r²SCAN gives Li3PO4 (space group P-43m, cubic) a volume of 15.2 Å³/atom. In the lab, Li3PO4 (Pnma) shows a volume of 9.85 Å³/atom (diffraction). r²SCAN gives ordered Cd0.25Zn0.75Se0.5Te0.5 (space group Cm, monoclinic) (ε_biax = +3.6% in the (001) plane) a volume of 28.0 Å³/atom. PET-OMAD-S (machine-learned potential) gives TiTaNbRh (space group F-43m, cubic) a volume of 15.9 Å³/atom. GGA-PBEsol gives ordered CaSe0.25Te0.75 (space group Cmmm, orthorhombic) a K0 of 43 GPa. PET-OMat-S+D3(BJ) (machine-learned potential) predicts that Sn5C3 (space group I-42m, tetragonal) has a softest optical mode frequency at q = 0 (negative if unstable) of 71.42 cm⁻¹. r2SCAN+D4 gives ordered Mg0.5Zn0.5Te (space group P-4m2, tetragonal) ((001)-plane biaxial strain: -2.25%, cell clamped out of plane) a strain energy per atom of 9.717 meV atom⁻¹ and an average in-plane stress (σxx + σyy)/2 (tensile > 0) of -2.364 GPa. r2SCAN+rVV10 gives TiMoS3Se (space group Cm) a volume of 19.1 Å³/atom. rigid-ion Morse (force field) predicts that 2H-ScCuO2 (space group P63/mmc) (-3% uniaxial strain along [1-100], other dimensions held) has a strain energy per atom of 8.454 meV atom⁻¹ and a uniaxial stress (+ tensile, − compressive) of -7.235 GPa. r2SCAN+D3(BJ) gives ordered BBr0.5I2.5 (space group Pm, monoclinic) (P = 8 GPa) a volume of 26.5 Å³/atom. GGA-PBEsol gives FeRh2Pb (space group I4/mmm) a density of electronic states g(E) within roughly 0.4 eV on either side of the Fermi level of 0.876 states/eV per atom, a spin polarisation near the Fermi level of -59.57 %, a highest zone-center phonon frequency of the computed cell of 211.6 cm⁻¹ and a maximum local spin moment of 3.136 μB. HISS gives Hg3Zn3S2Te4 (space group P3m1, trigonal) a calculated minimum direct band gap of 0.354 eV and a mh* (harmonic average over directions) of 0.199 m0. GGA-PBEsol gives hexagonal InFeO3 (P = 3 GPa) (remark: not the ground state; doubtful) a volume of 11.0 Å³/atom. As measured, InFeO3 (P63/mmc) at ambient pressure has a volume of 11.67 Å³/atom (296 K, diffraction). GGA-PBEsol gives GaAl2P2As (space group Imm2, orthorhombic) (remark: without LO-TO splitting) a maximum zone-center phonon frequency (no LO-TO splitting) of 429 cm⁻¹. r2SCAN+D3(BJ) predicts that 1T-TaTe2 (space group P-3m1, trigonal) has a density of electronic states g(E) within roughly 0.2 eV on either side of the Fermi level of 0.580 states/eV per atom and an average Fermi velocity of 5.152 10⁵ m/s. LDA gives InGa2AsSb2 (space group P3m1) (-1.2% biaxial strain in the (0001) plane) a density of electronic states g(E) within roughly 0.2 eV on either side of the Fermi level of 0.090 states/eV per atom, a strain energy per atom of 3.027 meV atom⁻¹ and an average in-plane stress (σxx + σyy)/2 (tensile > 0) of -1.405 GPa. GGA-PBEsol gives ordered In0.4Al0.6P0.8As0.2 (space group R3m, rhombohedral) a mh* (harmonic average over directions) of 0.249 m0. SevenNet-0+D3(BJ) (machine-learned potential) predicts that MgGeO3 (space group P21/m, monoclinic) (ε_biax = +1.2% in the (001) plane) has a volume of 12.3 Å³/atom. In the lab, unstrained MgGeO3 (C2/c) shows a volume of 10.88 Å³/atom (293 K, diffraction). GGA-PBEsol gives PtNiSi2 (space group P4mm, tetragonal) a basal-plane resistivity scaling figure of merit (ρ0λ) of 19.67 10⁻¹⁶ Ω m² and a ρ0λ along c of 13.11 10⁻¹⁶ Ω m². r²SCAN predicts that LaPd2Si (space group R-3m, rhombohedral) has a volume of 20.1 Å³/atom. PET-OMat-S (machine-learned potential) gives MnGaGe (space group P4/nmm, tetragonal) (strained +1.5% in shear between [110] and [001]) a softest optical mode frequency at q = 0 (negative if unstable) of 84.11 cm⁻¹. r²SCAN predicts that CsLaO2 (space group R-3m, rhombohedral) has a lattice constant a of 3.768 Å, a unit-cell edge length c of 20.71 Å, a density of 5.943 g/cm3 and a mean distance to the closest neighbouring atom of 2.642 Å. GGA-PBEsol predicts that Al2AsSb (space group P-4m2) (+1.2% biaxial strain in the (001) plane) has a calculated minimum direct band gap of 0.615 eV. DD-PBE0+SOC gives La3O4At (space group P4/mmm, tetragonal) a calculated minimum direct band gap of 3.587 eV. GGA-PBEsol gives ordered CGe3.5Si1.5 (space group P3m1, trigonal) a volume of 18.2 Å³/atom.